{"formula": "Heusler MgNi2In(221) surface", "sg": "Fm-3m", "case": "non-spin-polarized", "xc": "DFT-r2SCAN", "work function [eV]": 4.01}
{"formula": "Fe2CoAl", "sg": "Immm", "xc": "DFT-r2SCAN", "magnetization M [μ_B/atom]": 1.61}
{"formula": "SrWN3", "sg": "P21/c", "xc": "DFT-r2SCAN", "heat of formation [eV atom⁻¹]": -0.76}
{"formula": "SrHI (strontium hydride iodide)", "sg": "P4/nmm", "xc": "r2SCAN+rVV10", "heat of formation [eV atom⁻¹]": -1.39}
{"formula": "In3AlSb4", "sg": "P-43m", "xc": "r2SCAN+rVV10", "heat of formation [eV atom⁻¹]": -0.20}
{"formula": "RbHSeO3", "sg": "P-1", "xc": "DFT-r2SCAN", "magnetization M [μ_B/atom]": 0.00}
{"formula": "Ag2BeSiS4", "sg": "Pc", "xc": "DFT-HSE06", "calculated direct gap Eg^dir [eV]": 3.58}
{"formula": "Ag2ZrTeO6(02-21) surface", "sg": "R-3", "xc": "DFT-r2SCAN", "remark": "may be polar", "surface formation energy [J/m^2]": 1.22}
{"formula": "Fe6Si2B", "sg": "P-62m", "xc": "DFT-r2SCAN", "theoretical density [g/cm^3]": 6.94, "energy relative to competing phases [meV/atom]": -21, "E_coh per atom [eV atom⁻¹]": 5.10, "DOS at the Fermi level [per eV per atom]": 0.36}
{"formula": "ZnCoSi2O6", "sg": "C2/c", "xc": "r2SCAN+U", "calculated direct gap Eg^dir [eV]": 3.72}
{"formula": "Nb3MoO6", "sg": "P1", "xc": "r2SCAN+U", "B0 [GPa]": 221}
{"formula": "LiAsSe2", "sg": "Cc", "observed": "optical gap 1.06 eV (at an unstated temperature)", "xc": "DFT-HSE06", "calculated direct gap Eg^dir [eV]": 1.24}
{"formula": "NiAs-type manganese telluride", "observed": "volume 24.89 Å³/atom (diffraction)", "xc": "DFT-r2SCAN", "average volume per atom [Å^3/atom]": 24.5}
{"formula": "Y2VO5", "sg": "C2/c", "xc": "r2SCAN+U", "calculated Eg [eV]": 1.17}
{"formula": "Sc4NiAg3", "sg": "P4/mmm", "xc": "DFT-r2SCAN", "heat of formation [eV atom⁻¹]": -0.30}
{"formula": "hexagonal GST-147(0001) surface", "xc": "r2SCAN+rVV10", "surface formation energy [J/m^2]": 0.16}
{"formula": "NiO (nickel oxide)", "sg": "Fm-3m", "case": "start: r²SCAN", "xc": "DFT (r2SCAN)", "r²SCAN bandgap before the G₀W₀ correction [eV]": 2.32}
{"formula": "MnNi7(110) surface", "sg": "Fm-3m", "xc": "DFT-r2SCAN", "surface formation energy [J/m^2]": 2.43}
{"formula": "Ca2FeN2", "sg": "C2/m", "xc": "DFT-r2SCAN", "elastic shear modulus [GPa]": 45, "Young's modulus of elasticity [GPa]": 114}
{"formula": "Bi2(SO3)2(SO4)", "sg": "C2/c", "xc": "DFT-HSE06", "magnetization M [μ_B/atom]": 0.00}
{"formula": "ZnBe3Te4", "sg": "I-42m", "xc": "r2SCAN+rVV10", "elastic shear modulus [GPa]": 37, "Young's modulus of elasticity [GPa]": 92}
{"formula": "Cu6CrO8", "sg": "C2/m", "xc": "r2SCAN+U", "heat of formation [eV atom⁻¹]": -0.96}
{"formula": "MgAu2SnS4", "sg": "P-4", "xc": "DFT-r2SCAN", "theoretical density [g/cm^3]": 4.79, "E_coh per atom [eV atom⁻¹]": 3.51}
{"formula": "TeSe3O9", "sg": "Cc", "xc": "G0W0 from HSE06", "minimum direct energy gap Eg from HSE06-based G₀W₀ [eV]": 4.82, "excess of the smallest direct quasiparticle bandgap over the fundamental one in one-shot GW from HSE06 [eV]": 0.05}
{"formula": "zinc-blende gallium bismuthide", "xc": "r2SCAN+rVV10", "elastic shear modulus [GPa]": 24, "Young's modulus of elasticity [GPa]": 61}
{"formula": "Pt9In2Bi(111) surface", "sg": "P4/mmm", "xc": "DFT-r2SCAN", "surface formation energy [J/m^2]": 1.50}
{"formula": "CoIr", "sg": "P-6m2", "xc": "DFT-r2SCAN", "theoretical density [g/cm^3]": 16.17, "energy relative to competing phases [meV/atom]": 11, "E_coh per atom [eV atom⁻¹]": 5.91, "DOS at the Fermi level [per eV per atom]": 0.72}
{"formula": "Sr2Ag2O5", "sg": "Pna21", "xc": "r2SCAN+U+rVV10", "average volume per atom [Å^3/atom]": 15.5}
{"formula": "Mg3(BO3)2", "sg": "Pnnm", "xc": "DFT-r2SCAN", "calculated Eg [eV]": 6.19}
{"formula": "AgZn2InTe4", "sg": "I-42m", "xc": "DFT-HSE06", "calculated direct gap Eg^dir [eV]": 1.53}
{"formula": "Cu2CdBr4", "sg": "I-42m", "xc": "r2SCAN+rVV10", "theoretical density [g/cm^3]": 5.10, "energy relative to competing phases [meV/atom]": 62, "E_coh per atom [eV atom⁻¹]": 2.81}
{"formula": "Ba4ZnSi3", "sg": "Pmm2", "xc": "DFT-r2SCAN", "theoretical density [g/cm^3]": 4.36, "energy relative to competing phases [meV/atom]": 48, "DOS at the Fermi level [per eV per atom]": 0.29}